At the EAM (force field) level, the (010) facet of orthorhombic Ag1 W3 (space group Cmmm) (8.8 Å film) shows a surface energy of 2.03 J/m2.
At the GGA-PBEsol level, the Zn_In defect in cubic InAs (indium monoarsenide) (space group Pa-3) (1 in 16) shows a substitution energy of 0.27 eV.
At the HSE level, a sheet of rhombohedral BiI3 (space group R-3) (1 layer) (remark: doubtful: the k-points may have missed a band edge, or a crossing of bands) shows an ionization energy of 7.09 eV. Experiment gives BiI3 (R-3) an ionisation energy of 6.3 eV (film, ultraviolet photoelectron spectroscopy).
At the GGA-PBEsol level, trigonal Co1 Ni1 Pt1 (space group P3m1) shows a density of states within about 0.4 eV of the Fermi level of 1.190 states/eV per atom, a spin polarisation near the Fermi level of -63.80 %, a shear modulus (Hill average) of 114.3 GPa, a Young's modulus (Hill average) of 296.8 GPa, an elastic constant C11 of 441.6 GPa and an elastic constant C12 of 173.4 GPa.